{"compound": "trigonal Se", "method": "PBEsol+D3(BJ)", "conduction-band effective mass [m₀]": 0.09}
{"compound": "MnNi2Zn", "space_group": "No. 47", "method": "PBE+rVV10L", "magnetic moment per atom [μ_B/atom]": 1.08}
{"compound": "beta-BiNbO4", "method": "MACE-MPA-0+D3(BJ) (machine-learned potential)", "formation energy [eV atom⁻¹]": -2.28}
{"compound": "HgNi", "space_group": "No. 221", "method": "rev-vdW-DF2", "cell volume per atom [A^3/atom]": 15.2, "lab value": "HgNi (P4/mmm): volume 13.99 Å³/atom (diffraction)"}
{"compound": "monoclinic Ge2In2O7", "system": "applied [100]–[010] shear of +3.6%", "method": "PBEsol", "computed E_gap [eV]": 1.97, "lab value": "unstrained Ge2In2O7 (C2/m): band gap 4.43 eV"}
{"compound": "Cd2ZnS2Se", "space_group": "P3m1", "system": "+2.25% biaxial strain in the (0001) plane, other dimensions held", "method": "Stillinger-Weber (force field)", "E_strained − E_unstrained [meV atom⁻¹]": 12.16, "average in-plane stress (tensile positive) [GPa]": 3.470}
{"compound": "Co2Fe2Mn", "space_group": "No. 69", "method": "PBE", "lattice parameter along the a axis [Å]": 2.792, "b [Å]": 4.002, "unit cell dimension c [Å]": 20.07, "density [g/cm3]": 8.426, "average nearest-neighbor distance ⟨d_NN⟩ [Å]": 2.440, "minimum distance from Mn to its nearest neighbors [Å]": 2.440}
{"compound": "Ga5P2As3", "space_group": "R3m", "system": "+1.5% uniaxial strain along [11-20]", "method": "GFN1-xTB (tight binding)", "cell volume per atom [A^3/atom]": 23.5}
{"compound": "Cu4GeO12SiSn2", "space_group": "No. 146", "method": "MACE-MPA-0 (machine-learned potential)", "G_Hill [GPa]": 55.50, "Hill Young's modulus E_H [GPa]": 151.4, "elastic stiffness constant C11 [GPa]": 284.5, "elastic stiffness constant C12 [GPa]": 164.9, "elastic stiffness constant C13 [GPa]": 130.2, "elastic stiffness constant C33 [GPa]": 263.0}
{"compound": "Al2AsP", "space_group": "No. 156", "method": "PBE+D4", "cell volume per atom [A^3/atom]": 21.6}
{"compound": "AlBi2In", "space_group": "No. 160", "system": "biaxially strained by +1.6% in the (0001) plane", "method": "PBEsol", "lattice parameter along the a axis [Å]": 4.688, "unit cell dimension c [Å]": 22.35, "density [g/cm3]": 6.554, "average nearest-neighbor distance ⟨d_NN⟩ [Å]": 2.800, "minimum distance from In to its nearest neighbors [Å]": 2.887, "longest In–X distance (X = first-shell neighbor) [Å]": 2.904}
{"compound": "Ga3PSb2", "space_group": "Imm2", "system": "on the lattice of Ga3AsSb2", "method": "MACE-MPA-0 (machine-learned potential)", "lowest Γ-point phonon frequency excluding acoustic modes (imaginary reported as negative) [1/cm]": 61.83}
{"compound": "Na7Ni5AgO10", "space_group": "Cm", "method": "PBE+U", "magnetic moment per atom [μ_B/atom]": 0.26}
{"compound": "SSe3W2", "system": "2D form, uniaxially strained in-plane by -0.8%, normal to a shortest lattice vector", "method": "GLLB-SC", "computed E_gap [eV]": 2.18}
{"compound": "CdGeO6Zn4", "space_group": "No. 146", "method": "LDA", "cell volume per atom [A^3/atom]": 12.3}
{"compound": "CoNiS2", "space_group": "No. 164", "method": "MACE-MPA-0 (machine-learned potential)", "remark": "without LO-TO splitting", "highest Γ-point phonon frequency [1/cm]": 267}
{"compound": "Cd2SSe", "space_group": "P4/mmm", "method": "PBEsol", "density of states within about 0.2 eV of the Fermi energy [states/eV per atom]": 0.109}
{"compound": "GeO4Sn", "space_group": "No. 119", "system": "+1.2% uniaxial strain parallel to [001]", "method": "PBE", "cell volume per atom [A^3/atom]": 12.6}
{"compound": "YGaSc2Al2N6", "space_group": "C2", "system": "at 6 GPa", "method": "PBE", "longest Y–X distance (X = first-shell neighbor) [Å]": 2.334, "volume change [%]": -3.303}
{"compound": "O2V", "space_group": "No. 225", "method": "PBE", "cell volume per atom [A^3/atom]": 9.0, "lab value": "O2V (P21/c): volume 9.79 Å³/atom (diffraction)"}
{"compound": "In6N5P", "space_group": "No. 8", "method": "SevenNet-0 (machine-learned potential)", "G_Hill [GPa]": 32.55, "Hill Young's modulus E_H [GPa]": 88.11}
{"compound": "CuGa2InO4", "space_group": "No. 187", "system": "biaxially strained by +1.6% in the (10-10) plane", "method": "PBE+U", "E_strained − E_unstrained [meV atom⁻¹]": 4.818}
{"compound": "SrV2P4O14", "space_group": "P-1", "system": "-1.5% uniaxial strain along [010]", "method": "PET-OMat-S+D3(BJ) (machine-learned potential)", "cell volume per atom [A^3/atom]": 12.5}
{"compound": "AlN2Y", "space_group": "No. 166", "method": "PBE", "conduction-band effective mass [m₀]": 0.32}
{"compound": "LiNbO3-type MgTiO3", "space_group": "R3c", "method": "r2SCAN+rVV10", "computed min. direct gap [eV]": 4.058, "lab value": "MgTiO3 (R-3): band gap 3.7 eV (298 K)"}
{"compound": "Hf2SSe", "space_group": "No. 44", "method": "LAK", "remark": "doubtful: it includes the strain energy of another functional's geometry", "formation energy [eV atom⁻¹]": -1.33}
{"compound": "CSi", "space_group": "No. 51", "method": "PBEsol", "density of states within about 0.2 eV of the Fermi energy [states/eV per atom]": 0.211}
{"compound": "As3In4N", "space_group": "No. 160", "method": "PBEsol", "density of states within about 0.2 eV of the Fermi energy [states/eV per atom]": 0.104}
{"compound": "O9Pb3Ti2Zr", "space_group": "No. 99", "system": "biaxially strained by +1.5% in the (001) plane", "method": "B3LYP", "computed E_gap [eV]": 3.37}
{"compound": "BiLa2O6Ti", "space_group": "No. 123", "method": "r2SCAN", "density of states within about 0.2 eV of the Fermi energy [states/eV per atom]": 0.704, "spin polarisation of the electronic states near the Fermi level [%]": 54.61, "maximum local spin moment [Bohr magnetons]": 0.313}
{"compound": "CuAu-type NiPt", "method": "PBE", "density of states within about 0.2 eV of the Fermi energy [states/eV per atom]": 1.581, "average v_F [10⁵ m/s]": 3.410}
{"compound": "Lu2O3", "space_group": "No. 115", "method": "SevenNet-l3i5 (machine-learned potential)", "cell volume per atom [A^3/atom]": 14.7, "lab value": "Lu2O3 (I213): volume 14.02 Å³/atom (diffraction)"}